Calculated properties

We ran MACE-MPA-0 (machine-learned potential) on Ta3CN2 (Amm2, No. 38) and found that its ΔEf is -0.75 eV atom⁻¹.
We ran LDA on RhHfGe (P-62m, No. 189) (remark: doubtful: it includes the strain energy of another functional's geometry) and found that its ΔEf is -0.92 eV atom⁻¹.
When CoAs6Te2 (P-62m, No. 189) is calculated with PET-OMat-S (machine-learned potential), the ΔEf is 0.25 eV atom⁻¹.
We ran LDA on Pt2La3 (R-3, No. 148) (remark: doubtful: it includes the strain energy of another functional's geometry) and found that its ΔEf is -0.86 eV atom⁻¹.
We ran r2SCAN+rVV10 on TiWSe2Te2 (P3m1, No. 156) (remark: doubtful: it includes the strain energy of another functional's geometry) and found that its ΔEf is -0.59 eV atom⁻¹.
Measurements on TiBaO3 (P4mm) find a formation enthalpy of -1660 kJ/mol (298 K, Barin's thermochemical tables). We ran rSCAN on orthorhombic perovskite TiBaO3 and found that its ΔEf is -3.42 eV atom⁻¹.
Experiment gives SiC (P63mc) a formation enthalpy of -66.6 kJ/mol, or -0.345 eV/atom (4H). We ran LAK on 4H-SiC (relaxed from P63mc) (remark: doubtful: it includes the strain energy of another functional's geometry) and found that its ΔEf is -0.30 eV atom⁻¹.
When Nb2ZrN3 (C2/m, No. 12) is calculated with MACE-MPA-0 (machine-learned potential), the ΔEf is -1.22 eV atom⁻¹.
When Sn2VSe6 (P-3m1, No. 164) is calculated with PBE (remark: doubtful: it includes the strain energy of another functional's geometry), the ΔEf is -0.36 eV atom⁻¹.
Measurements on CuSe (P63/mmc) find a formation enthalpy of -39.5 kJ/mol (α, 298.15 K, direct synthesis calorimetry). We ran PBE+D3(BJ) on klockmannite CuSe (P63/mmc) (started as P63/mmc) and found that its ΔEf is -0.06 eV atom⁻¹.
When Cu2ScLiO4 (P4/mmm, No. 123) is calculated with PBE, the ΔEf is -1.60 eV atom⁻¹.
We ran LDA on MoWO4 (P-6m2, No. 187) (remark: doubtful: it includes the strain energy of another functional's geometry) and found that its ΔEf is -2.28 eV atom⁻¹.
When Cs2CaV4O12 (P4/mmm) is calculated with PBE+U, the ΔEf is -2.55 eV atom⁻¹.
We ran PET-MAD-S 1.6+D3(BJ) (machine-learned potential) on Al2ScF9 (P4/mmm, No. 123) and found that its ΔEf is -3.94 eV atom⁻¹.
When LaLi3 (P4/mmm, No. 123) is calculated with PBE, the ΔEf is 0.27 eV atom⁻¹.
We ran PET-MAD-S 1.6 (machine-learned potential) on TlY2CuS4 (Cmcm) and found that its ΔEf is -1.73 eV atom⁻¹.